Benchmark for Pb4Fe3O8Cl (P4/mmm)

Density
- calculated, r²SCAN+U: 8.14 g/cm³
- calculated, r²SCAN: 8.113 g/cm³
- lab: 7.7 g/cm³ (hematophanite)

Lattice constant a
- calculated, r²SCAN: 3.917 Å
- lab: 3.91 Å (hematophanite, X-ray diffraction)
- lab: 3.915 Å (295 K, neutron powder diffraction)

Lattice constant c
- calculated, r²SCAN: 15.47 Å
- lab: 15.287 Å (hematophanite, X-ray diffraction)
- lab: 15.252 Å (10 K, neutron powder diffraction)
- lab: 15.309 Å (295 K, neutron powder diffraction)